Simulation summary

With hybrid DFT (HSE06), we obtain for GaAl3As2Bi2 in P3m1 (remark: without LO-TO splitting) a highest zone-center phonon of 360 cm-1.

With DFT-PBEsol, we obtain for In3Ga2P2Sb3 in C2 (+0.8% (010) biaxial strain) (remark: without LO-TO splitting) a highest zone-center phonon of 327 cm-1.

With Stillinger-Weber (force field), we obtain for Zn5S4Te in P3m1 (uniaxially strained by -3% along [1-100], zero transverse strain) (remark: without LO-TO splitting) a highest zone-center phonon of 469 cm-1.

With PET-OMat-S+D3(BJ) (machine-learned potential), we obtain for In3Ga2Al2Sb7 in R3m (remark: without LO-TO splitting) a highest zone-center phonon of 317 cm-1.

With DFT-PBEsol, we obtain for ZrNbAlC in P-6m2 (remark: without LO-TO splitting) a highest zone-center phonon of 616 cm-1.

Calculations on BaZnOPo in P6_3mc with DFT-PBEsol (remark: without LO-TO splitting) yield a highest zone-center phonon of 554 cm-1.

With DFT (r2SCAN), we obtain for SnSi6C2Ge5 in R3m (remark: without LO-TO splitting) a highest zone-center phonon of 743 cm-1.

Measurements on unstrained BaTiO3 (R3m) find a highest zone-centre phonon of 522 cm⁻¹ (single crystal, Raman scattering). With DFT-PBEsol, we obtain for rhombohedral barium metatitanate in R3m (+0.8% (0001) biaxial strain) (remark: without LO-TO splitting) a highest zone-center phonon of 514 cm-1.

Calculations on NbTaAl in Imma with PET-OMat-S (machine-learned potential) (remark: without LO-TO splitting) yield a highest zone-center phonon of 480 cm-1.

With vdW-DF-cx, we obtain for TiNiCuAl in F-43m (P = 8 GPa) (remark: without LO-TO splitting) a highest zone-center phonon of 334 cm-1.

Calculations on Ba2AlBiO6 in Fm-3m with MACE-MPA-0+D3(BJ) (machine-learned potential) (remark: without LO-TO splitting) yield a highest zone-center phonon of 620 cm-1.

With rVV10, we obtain for Sn2NbTe6 in C2/m (remark: without LO-TO splitting) a highest zone-center phonon of 172 cm-1.

With PET-OMAD-S (machine-learned potential), we obtain for orthorhombic NiGe in Pnma (+2% uniaxial strain along [001], other dimensions held) (remark: without LO-TO splitting) a highest zone-center phonon of 268 cm-1.

Calculations on Cd4STe3 in Pmm2 with DFT-PBEsol (remark: without LO-TO splitting) yield a highest zone-center phonon of 255 cm-1.

With DFT-PBEsol, we obtain for LiCu2Si in Fm-3m (P = 10 GPa) (remark: without LO-TO splitting) a highest zone-center phonon of 493 cm-1.

With SOGGA, we obtain for BaSr2GaO in P4/mmm (remark: without LO-TO splitting) a highest zone-center phonon of 235 cm-1.